{"compound": "Mo-Al compound Mo₅Al₁₃", "space_group": "#12", "method": "r2SCAN meta-GGA", "volume [Å3/atom]": 14.9}
{"compound": "ZnMgSi₂P₄", "space_group": "#82", "method": "r2SCAN meta-GGA", "volume [Å3/atom]": 19.9}
{"compound": "wurtzite MgTe", "space_group": "P63mc", "method": "HSE06+D3", "volume [Å3/atom]": 32.0, "lab value": "volume 32.42 Å³/atom (diffraction)"}
{"compound": "La3Y2Hf5N10", "space_group": "R-3m", "method": "r2SCAN meta-GGA", "volume [Å3/atom]": 13.8}
{"compound": "LuScSeS", "space_group": "R3m", "method": "r2SCAN meta-GGA", "volume [Å3/atom]": 20.1}
{"compound": "silver platinum fluoride Ag₇PtF₄", "space_group": "#156", "system": "nonmagnetic calculation", "method": "r2SCAN meta-GGA", "volume [Å3/atom]": 14.7}
{"compound": "Zr₂KO₂N", "space_group": "#164", "method": "DFT (PBEsol)", "volume [Å3/atom]": 13.2}
{"compound": "Li2Y(BH4)S2", "space_group": "P3", "method": "r2SCAN0", "volume [Å3/atom]": 12.5}
{"compound": "Sr2Pt", "space_group": "Pnma", "method": "r2SCAN meta-GGA", "volume [Å3/atom]": 38.5}
{"compound": "Mg-Be-Al compound Mg₁₄BeAl", "space_group": "#123", "method": "r2SCAN meta-GGA", "volume [Å3/atom]": 21.2}
{"compound": "hafnium bismuth nitride Hf₂Bi₂N", "space_group": "#166", "method": "vdW-DF-cx", "volume [Å3/atom]": 21.0}
{"compound": "lithium scandium telluride LiSc₂Te₄", "space_group": "#12", "method": "r2SCAN+rVV10", "volume [Å3/atom]": 28.0}
{"compound": "GaHg₂Ca₄KC₁₆", "space_group": "#164", "method": "r2SCAN+rVV10", "volume [Å3/atom]": 15.3}
{"compound": "lithium titanium oxide Li₄TiO₄", "space_group": "#63", "method": "HSE06 hybrid DFT", "volume [Å3/atom]": 9.9}
{"compound": "Rh-Cu-Be compound RhCu₃Be₄", "space_group": "#123", "method": "r2SCAN meta-GGA", "volume [Å3/atom]": 9.9}
{"compound": "TaO₂F", "space_group": "#152", "method": "r2SCAN meta-GGA", "volume [Å3/atom]": 15.0}
{"compound": "molybdenum phosphide Mo₅P₆", "space_group": "#189", "method": "r2SCAN meta-GGA", "volume [Å3/atom]": 15.4}
{"compound": "W-Fe-Be compound WFe₂Be₃", "space_group": "#191", "method": "DFT (PBEsol)", "volume [Å3/atom]": 9.9}
{"compound": "niobium iridium silicide NbIrSi", "space_group": "#216", "method": "r2SCAN meta-GGA", "volume [Å3/atom]": 17.3, "lab value": "NbIrSi (Pnma): volume 14.76 Å³/atom (diffraction)"}
{"compound": "PtGa", "space_group": "P213", "method": "r2SCAN meta-GGA", "volume [Å3/atom]": 14.9}
{"compound": "Sr-Bi compound SrBi", "space_group": "#189", "system": "nonmagnetic calculation", "method": "r2SCAN+rVV10", "volume [Å3/atom]": 39.2}
{"compound": "Ba2CuScO4", "space_group": "P4/mmm", "method": "HSE06 hybrid DFT", "volume [Å3/atom]": 17.0}
{"compound": "cadmium scandium indium telluride CdSc₇In₈Te₁₆", "space_group": "#12", "method": "r2SCAN+rVV10", "volume [Å3/atom]": 29.9}
{"compound": "radium bismuth oxide RaBiO₃", "space_group": "#221", "method": "r2SCAN+rVV10", "volume [Å3/atom]": 16.9}
{"compound": "In₂MgSe₂S₂", "space_group": "#166", "method": "r2SCAN+rVV10", "volume [Å3/atom]": 25.5}
{"compound": "scandium beryllium carbide Sc₂Be₃C₃", "space_group": "#193", "method": "r2SCAN meta-GGA", "volume [Å3/atom]": 10.5}
{"compound": "lanthanum iridium oxide La₃IrO₆", "space_group": "#148", "method": "HSE06 hybrid DFT", "volume [Å3/atom]": 15.4}
{"compound": "Ti-Ir compound TiIr₇", "space_group": "#225", "method": "r2SCAN meta-GGA", "volume [Å3/atom]": 14.2}
{"compound": "titanium tin oxide TiSn₂O₄", "space_group": "#135", "method": "HSE06 hybrid DFT", "volume [Å3/atom]": 15.4}
{"compound": "chromium oxide Cr₅O₁₂", "space_group": "#230", "method": "r2SCAN+U", "volume [Å3/atom]": 13.1}
{"compound": "EuB2O4", "space_group": "P21/c", "method": "r2SCAN meta-GGA", "volume [Å3/atom]": 10.1, "lab value": "EuB2O4 (Pbcn): volume 12.34 Å³/atom (diffraction)"}
{"compound": "mercury germanide Hg₃Ge₂₃", "space_group": "#223", "method": "r2SCAN+rVV10", "volume [Å3/atom]": 22.8}